- ordered Sn0.25Ge0.75Te0.25Se0.75 in Pm, +2.4% biaxial strain in the (001) plane: DFT (LDA) volume 25 Å³/atom
- ordered InP0.25As0.75 in P3m1: DFT (PBE) volume 29 Å³/atom
- Ti3WC4 in R-3m, +2% biaxial strain in the (0001) plane: GFN1-xTB (tight binding) volume 10 Å³/atom
- NbHf3O8 in P-4m2, -1% biaxial strain in the (001) plane: DFT (PBE) volume 11 Å³/atom
- Al4YBN6 in P3m1, at 3 GPa: PET-OMat-S (machine-learned potential) volume 11 Å³/atom
- MnP-type FeP in Pnma: DFT (PBEsol) volume 11 Å³/atom [lab value: volume 11.80 Å³/atom (diffraction)]
- TaHfSi2 in R-3m, +1% uniaxial strain along [11-20]: DFT (PBEsol) volume 18 Å³/atom
- Al3Cu2Ir in Fmm2: DFT (PBEsol) volume 14 Å³/atom
- AgTi2 in I4/mmm, -1% biaxial strain in the (001) plane: EAM (force field) volume 18 Å³/atom
- ordered Ta1.5Nb1.5CS2 in P-3m1: DFT (r2SCAN) volume 14 Å³/atom
- B3PSb2 in P3m1: DFT (PBEsol) volume 16 Å³/atom
- GeF2 in Pnma: PBE+D3(BJ) volume 16 Å³/atom [lab value: GeF2 (P212121): volume 16.73 Å³/atom (diffraction)]
- Al3CuAg in Cm: DFT (LDA) volume 15 Å³/atom
- Si3C in P-4m2: DFT (LDA) volume 14 Å³/atom
- AgLaO3 in R-3c, started as R3c: DFT (r2SCAN) volume 13 Å³/atom
- Sb2WO6 in Aea2, +1% biaxial strain in the (010) plane: DFT (PBEsol) volume 14 Å³/atom [lab value: unstrained Sb2WO6 (P-1): volume 14.04 Å³/atom (295 K, diffraction)]
- AgMg2GaS4 in Pmn21: DFT (r2SCAN) volume 22 Å³/atom
- IrRu3 in Pmm2, +4.5% biaxial strain in the (001) plane: DFT (PBE) volume 15 Å³/atom
- GaIn2NAs2 in P3m1, at 6 GPa: PET-OMAD-S (machine-learned potential) volume 21 Å³/atom
- Zr2Al2O7 in C2/m, at 8 GPa: rigid-ion Morse (force field) volume 11 Å³/atom
- PdSnCu2 in P-6m2: DFT (PBE) volume 17 Å³/atom
- ZnSiN2 in P-6m2: DFT (LDA) volume 11 Å³/atom
- Ga2InY3N6 in P3m1: PET-OMAD-S (machine-learned potential) volume 15 Å³/atom
- hcp Ni, no spin: DFT (PBE) volume 11 Å³/atom [lab value: Ni (Fm-3m): volume 10.94 Å³/atom (diffraction)]
- ordered Mg0.5Zn0.5Te in P3m1, -2.4% biaxial strain in the (0001) plane: CHGNet 0.3.0 (machine-learned potential) volume 31 Å³/atom
- rock-salt ScN in Fm-3m: LAK volume 12 Å³/atom [lab value: volume 11.39 Å³/atom (diffraction)]
- Ta2O5 in Pmmn, at 6 GPa: DFT (PBE) volume 14 Å³/atom [lab value: Ta2O5 (Pmmm) at ambient pressure: volume 12.73 Å³/atom (diffraction)]
- Ga2AlInO6 in Cm: SevenNet-l3i5 (machine-learned potential) volume 12 Å³/atom
- trigonal Te: PBE+D3(BJ) volume 32 Å³/atom [lab value: volume 34.00 Å³/atom (diffraction)]
- Pb3PtSe3Te in P4/mmm: PET-MAD-S 1.6 (machine-learned potential) volume 28 Å³/atom
- HfZr in P-6m2, +2% biaxial strain in the (0001) plane: DFT (PBEsol) volume 23 Å³/atom
- Al2GaP2Sb in P3m1: MACE-MPA-0 (machine-learned potential) volume 23 Å³/atom